| Formula | Space group | Case | Functional | Remark | Result | measured |
|---|---|---|---|---|---|---|
| LaTaN2O | Fmmm | -3% uniaxial strain along [100] | HSE06 hybrid DFT | - | theoretical min. direct gap 1.657 eV; hole conductivity effective mass (directional harmonic mean) 0.319 m0; strain energy E$_{s}$ 14.62 meV/atom; longitudinal stress in uniaxial tension (+) or compression (−) -12.09 GPa | unstrained LaTaN2O (alloy, Imma): band gap = 2.0 eV (optical measurement) |
| Sb$_{3}$TeS$_{2}$ | P$\bar{3}$m1 | - | rev-vdW-DF2 | - | E$_{form}$ -0.22 eV per atom | - |
| Ag2TaPO6 | C2/m | - | HSE06 hybrid DFT | - | crystal density 6.281 g/cm3; average distance from each atom to its closest neighbor 1.763 Å; lattice constant a 13.13 Å; cell parameter along the b axis 6.493 Å; unit cell dimension c 6.510 Å; ∠(a, c) of the conventional cell 93.67 ° | - |
| Zr$_{2}$Mn$_{6}$B | Fm$\bar{3}$m | - | DFT (PBEsol) | - | atomic volume 12.8 Å³/atom | - |
| ordered Ti$_{1.5}$Hf$_{1.5}$C$_{2}$ | P3m1 | using the Ti$_{3}$V$_{3}$C$_{4}$ cell parameters | optPBE-vdW | - | D(E) averaged from about 0.2 eV below to about 0.2 eV above E$_{F}$ 0.298 states/eV per atom | - |
| SnGeSSe | Pm | - | r2SCAN+rVV10 | - | conduction-band effective mass 0.31 m0 | - |
| YCrRh$_{6}$ | P4/mmm | - | DFT (PBEsol) | - | D(E) averaged from about 0.2 eV below to about 0.2 eV above E$_{F}$ 0.865 states/eV per atom; G$_{H}$ 117.3 GPa; aggregate Young's modulus Y (VRH) 299.3 GPa; C$_{11}$ 349.4 GPa; C$_{12}$ 174.2 GPa; C$_{13}$ 158.4 GPa | - |
| NaVO$_{2}$ | P2/c | - | DFT (PBEsol) | - | atomic volume 9.9 Å³/atom | - |
| Zr$_{5}$NbC$_{5}$ | C2/m | - | PET-OMAD-S (machine-learned potential) | - | bulk modulus B 191 GPa | - |
| FeSc$_{2}$Si$_{2}$ | Immm | - | SevenNet-0 (machine-learned potential) | - | atomic volume 16.3 Å³/atom | - |
| beta-PdCu | - | - | r2SCAN meta-GGA | - | average v$_{F}$ 3.302 10⁵ m/s | - |
| NaHTe | P2$_{1}$/m | - | BEEF-vdW | doubtful | conduction-band effective mass 0.54 m0 | - |
| LiPtPd$_{2}$ | P4/mmm | using the MgPtPd$_{2}$ cell parameters | HSE06 hybrid DFT | - | bulk modulus B 100 GPa | - |
| ordered CaSe$_{0.8}$Te$_{0.2}$ | I4/m | - | DFT (PBEsol) | - | atomic volume 26.6 Å³/atom | - |
| SrIrPd | Imma | - | HSE06 hybrid DFT | - | Debye temperature from elastic constants 260.7 K | - |
| Ru7IrNi2 | P3m1 | - | DFT (PBEsol) | - | theoretical VBM–CBM gap 0.00 eV | - |
| CH$_{3}$Cl$_{3}$Sn | Pnma | - | DSH | - | theoretical min. direct gap 7.172 eV | - |
| Cu$_{2}$GaAlS$_{4}$ | Fmm2 | - | r2SCAN meta-GGA | - | atomic volume 18.4 Å³/atom | - |
| Sn$_{3}$Zn$_{3}$Se$_{5}$Te | P3m1 | - | DFT (PBEsol) | - | crystal density 5.076 g/cm3; average distance from each atom to its closest neighbor 2.589 Å; lattice constant a 4.067 Å; unit cell dimension c 24.54 Å; mean distance between the tin site and the 4 closest atoms 2.916 Å | - |
| zirconium germanate | I4$_{1}$/a | applied [100]–[001] shear of +6.75% | vdW-DF | doubtful | hole conductivity effective mass (directional harmonic mean) 1.364 m0 | - |
| Zr$_{2}$TiS$_{2}$Se$_{4}$ | P3m1 | - | HSE06+D3(BJ) | - | theoretical min. direct gap 0.832 eV | - |
| Cd$_{6}$S$_{2}$SeTe$_{3}$ | Cm | (001) in-plane biaxial strain of +1% | r2SCAN meta-GGA | - | hole conductivity effective mass (directional harmonic mean) 0.242 m0; strain energy E$_{s}$ 0.872 meV/atom; average of the two in-plane principal stresses (tension taken as positive) 0.537 GPa | - |
| Sn$_{2}$As$_{2}$Te$_{5}$ | P$\bar{3}$m1 | (0001) in-plane biaxial strain of -0.5% | r2SCAN+rVV10 | - | lattice constant a 4.212 Å; unit cell dimension c 17.35 Å; crystal density 6.385 g/cm3; average distance from each atom to its closest neighbor 2.975 Å; distance from arsenic to the closest atom in its first coordination shell 2.846 Å; maximum first-shell As–neighbour separation r$_{max}$ 3.039 Å | - |
| Sr$_{4}$Si$_{3}$O$_{10}$ | I4/mmm | - | mTASK | - | conduction-band effective mass 0.49 m0 | - |